In4N3P (space group P-43m, no. 215)
functional: PET-OMAD-S (machine-learned potential)
cell volume per atom: 17.7 Å3/atom

delafossite ScCuO2 (space group R-3m, no. 166)
functional: SevenNet-0 (machine-learned potential)
cell volume per atom: 13.0 Å3/atom
observed: volume = 12.75 Å³/atom (diffraction)

Mo2SnN (space group R3m, no. 160)
functional: HSE06 hybrid DFT
cell volume per atom: 14.6 Å3/atom

Cs2GeS3 (space group C2/m)
functional: GGA-PBEsol
cell volume per atom: 33.3 Å3/atom

AgGaTe2O8 (space group C2/m, no. 12)
functional: r²SCAN50
cell volume per atom: 13.9 Å3/atom

ReRh2 (space group Cmcm, no. 63), +2% biaxial strain in the (010) plane
functional: r2SCAN meta-GGA
cell volume per atom: 14.2 Å3/atom

La2CuLiSi2 (space group Amm2, no. 38)
functional: SevenNet-l3i5 (machine-learned potential)
cell volume per atom: 21.9 Å3/atom

Rb2PdCuCl6 (space group Fm-3m, no. 225)
functional: HISS
cell volume per atom: 23.5 Å3/atom

WC-type tantalum arsenide
functional: GGA-PBEsol
cell volume per atom: 17.1 Å3/atom

palladium, +0.75% biaxial strain in the (111) plane
functional: TPSS
cell volume per atom: 15.0 Å3/atom
observed: unstrained Pd (Fm-3m): volume = 14.71 Å³/atom (diffraction)

CaLaNiCu (space group Amm2, no. 38)
functional: r²SCAN+rVV10
cell volume per atom: 22.8 Å3/atom

Sr2OsO6 (space group P-3)
functional: r²SCAN+D3(BJ)
cell volume per atom: 12.5 Å3/atom

BiSbAlS4Br (space group Cm, no. 8), -2.4% biaxial strain in the (001) plane
functional: DFT-LDA
cell volume per atom: 22.0 Å3/atom

Pd2Cl5F3 (space group Cm)
functional: MACE-MPA-0 (machine-learned potential)
cell volume per atom: 20.1 Å3/atom

CdZn4S2Te3 (space group R3m)
functional: GGA-PBEsol
cell volume per atom: 25.5 Å3/atom

MgYPdGa (space group F-43m, no. 216)
functional: DFT-LDA
cell volume per atom: 18.3 Å3/atom

Zn8Al (space group I4/mmm)
functional: GGA-PBEsol
cell volume per atom: 14.4 Å3/atom

AgIn2 (space group P63/mmc, no. 194)
functional: vdW-DF3-opt2
cell volume per atom: 22.7 Å3/atom
observed: AgIn2 (I4/mcm): volume = 22.17 Å³/atom (diffraction)

KHCl2 (space group R-3m, no. 166)
functional: SevenNet-0 (machine-learned potential)
cell volume per atom: 30.2 Å3/atom

4H-silicon carbide (space group P63mc, no. 186), at 15 GPa
functional: r2SCAN meta-GGA
cell volume per atom: 9.7 Å3/atom
observed: SiC (R3m) at ambient pressure: volume = 10.33 Å³/atom (diffraction)

GaAl3As3Bi (space group R3m, no. 160)
functional: r²SCAN-L
cell volume per atom: 25.0 Å3/atom

ThNF (space group R-3m)
functional: optPBE-vdW
cell volume per atom: 16.0 Å3/atom

NiAs-type scandium monotelluride (space group P63/mmc, no. 194)
functional: OFR2
cell volume per atom: 24.9 Å3/atom

MgZnTe2 (space group P-31m, no. 162)
functional: OFR2
cell volume per atom: 24.3 Å3/atom

CdPb3S4 (space group Pm-3m)
functional: HSE06 hybrid DFT
cell volume per atom: 25.1 Å3/atom

InAl3B2P6 (space group P3m1, no. 156)
functional: PET-OMat-S (machine-learned potential)
cell volume per atom: 18.5 Å3/atom

Nb2Ru2CN3 (space group P2/m)
functional: GGA-PBEsol
cell volume per atom: 10.1 Å3/atom

Mg2Cd2SSe3 (space group P3m1)
functional: PET-MAD-S 1.6+D3(BJ) (machine-learned potential)
cell volume per atom: 26.2 Å3/atom

TiSi3O8 (space group P-4, no. 81)
functional: HSE06 hybrid DFT
cell volume per atom: 17.5 Å3/atom

SrPd2Al3 (space group P6/mmm, no. 191)
functional: DFT-LDA
cell volume per atom: 18.1 Å3/atom

NbRuSi (space group I4mm, no. 107)
functional: r²SCAN+D3(BJ)-ATM
cell volume per atom: 14.3 Å3/atom

CdVAlO4 (space group Imma)
functional: GGA-PBEsol
cell volume per atom: 11.0 Å3/atom